formula, symmetry, case, functional, cell volume per atom [Å3/atom], experimental value
HfZrN2, P4/nmm, -, SevenNet-0 (machine-learned potential), 12.0, -
InAlSb2, P-4m2, -, LDA, 30.6, -
wurtzite GaN, P63mc, -1% biaxial strain in the (0001) plane, SevenNet-0 (machine-learned potential), 11.6, unstrained GaN (P63mc): volume = 11.52 Å³/atom (diffraction)
CdAs2, I4_122, -, GGA-PBE, 26.6, -
NbW2, I4/mmm, -, r²SCAN, 16.5, -
Ti2CuAl, P4/mmm, -, EAM (force field), 16.0, -
NiAs-type SnCu, P63/mmc, at 2 GPa, vdW-DF-cx, 18.5, SnCu (P63/mmc) at ambient pressure: volume = 19.33 Å³/atom (diffraction)
CaF2-type CoSi2, -, at 10 GPa, vdW-DF-cx, 12.2, CoSi2 (Fm-3m) at ambient pressure: volume = 12.87 Å³/atom (diffraction)